strained cells' levels (r2SCAN, without spin-orbit coupling) run on PbICl (Pnma, no. 62), temperature: 300, bands: hse06, carriers: holes, doping: 19 finished: holes' deformation potential = 1.0 eV
r2SCAN run on ZrS (I41md, no. 109) finished: formation energy = -1.84 eV per atom
a learned potential, Reuss's bound at 300 K, on a structure that the potential relaxed and DFT didn't run on Pd2Al (Pnma) finished: Reuss bulk modulus at 300 K by a learned potential = 169.5 GPa
LDA run on CuHfLiP2 (P3m1, no. 156) finished: formation energy = -0.84 eV per atom
PBEsol run on C15 Zn2Mg (Fd-3m, no. 227), wavelength: 250, thickness: 10 finished: chroma C* = 2, share of sunlight that a flat surface absorbs = 19 %, transmittance of daylight through a film 10 nm thick = 11 %, width of the hyperbolic range of photon energy = 0.00 eV, contrast of the reflectance between polarisations at 250 nm = 0 points
r2SCAN+rVV10 run on SnLa2S4 (Cc, no. 9) finished: density = 5.13 g/cm³, energy above competing phases = 27 meV/atom, cohesive energy = 5.40 eV/atom
rev-vdW-DF2 run on 2H beta-GaSe finished: net magnetic moment = 0.00 μB per atom
HSE06 run on BeLiB4N5 (C2/c, no. 15) finished: calculated band gap = 5.17 eV
Boltzmann equation in PET-MAD (on a structure that the potential relaxed and DFT didn't) run on AgRu2Ti3Sb3 (Imm2, no. 44), temperature: 300 finished: free path beyond which half of the heat is carried at 300 K by the Boltzmann equation in a learned potential = 61.8 nm
r2SCAN+rVV10 run on InS (I4/mmm, no. 139) finished: density = 5.55 g/cm³, energy above competing phases = 23 meV/atom, cohesive energy = 3.55 eV/atom [experiment: InS (Pnnm): density 5.18 g/cm³]
r2SCAN, from the optical spectrum run on PdRhMg2Sb2 (P-4m2, no. 115) finished: plasma energy of the free electrons = 5.55 eV
PBE0 run on WNa2O4 (C2/c, no. 15) finished: formation energy = -2.14 eV per atom [experiment: WNa2O4 (Fd-3m): formation enthalpy -369 kcal/mol, or -2.29 eV/atom (298 K)]
GW (G0W0 from r2SCAN) run on Tl2HgGeSe4 (I-42m), start: r²SCAN finished: calculated band gap = 1.54 eV [experiment: band gap 1.28 eV (tetragonal I-42m, 300 K, optical absorption)]
r2SCAN run on Mg7Sr2P (P-3, no. 147), wavelength: 633, thickness: 10 finished: least plasma energy over polarisations = 0.46 eV, ratio of the second-greatest to the greatest of the three principal plasma energies = 1, reflectance at 633 nm = 83 %, plasmonic quality −ε1/ε2 at 633 nm = 0.95, lightness L* = 93, redness a* = -1
r2SCAN, for the best-conducting or the mean polarisation run on In2NiY (Cmcm, no. 63) finished: energy of the lowest plasmon for the best-conducting or the mean polarisation = 12.68 eV
r2SCAN run on Ga6Ni5 (P-3m1, no. 164) finished: formation energy = -0.38 eV per atom